Calculated properties

Within DFT (r2SCAN), the gadolinium rhodium silicide GdRh2Si2 in I4/mmm is found to have a lattice parameter along the a axis of 4.049 Å and a c of 10.022 Å. In the lab, it shows a = 4.042, c = 9.986 Å (ThCr2Si2-type tetragonal, powder X-ray diffraction).

CsB3O5 in P212121 (r²SCAN-relaxed geometry) was studied in G0W0@r2SCAN, where its computed smallest direct gap equals 8.86 eV. When it is measured, the optical gap is 7.42 eV (absorption edge).

orthorhombic GdAlO3 was studied in DFT (r2SCAN), where its compression modulus equals 203 GPa. As measured, it has a bulk modulus of 191 GPa (orthorhombic perovskite, single crystal, single-crystal XRD).

orthorhombic GdMnO3 was studied in BLYP, where its formation energy from the elements equals -2.73 eV/atom.

Nb5Ga3 intermetallic in I4/mcm was studied in r2SCAN+rVV10, where its lattice parameter along the a axis equals 10.291 Å and its c equals 5.040 Å. Measurements on Nb5Ga3 (I4/mcm) find a = 10.301, c = 5.06 Å (diffraction structure refinement).

Within BEEF-vdW, NaOsO3 in Pnma is found to have a spin contribution to the Os magnetic moment of 0.96 μ_B. When it is measured, the ordered moment is 1 μB (for Os, by neutrons and x-rays).

euclase (BeAlSiO4(OH)) was studied in rev-vdW-DF2, where its computed VBM–CBM gap equals 5.46 eV.

NbFeSb in F-43m was studied in BEEF-vdW, where its formation energy from the elements equals -0.25 eV/atom.

Within vdW-DF-cx, Ag8SiS6 in Pna21 (remark: it relaxed far from the starting structure) is found to have a formation energy from the elements of -0.20 eV/atom.

Within HSE06+D3, ZrGeO4 in I41/a is found to have a lattice parameter along the a axis of 4.837 Å and a c of 10.462 Å. In experiments on ZrGeO4 (I41/a), a = 4.87, c = 10.57 Å (scheelite type).

tetragonal ErPO4 was studied in B3LYP (remark: the highest polar mode's), where its zone-center TO phonon frequency equals 1051 1/cm.

Within LAK, the cobalt antimonide CoSb3 in Im-3 is found to have an elastic stiffness c33 of 167 GPa, an elastic stiffness c44 of 51.9 GPa and an elastic stiffness c66 of 51.9 GPa.